Co2As (P-62m): theory against experiment

### Volume
| source | value | notes |
|---|---|---|
| r2SCAN | 12.11 Å³/atom | calculated |
| expt. | 12.40 Å³/atom | diffraction |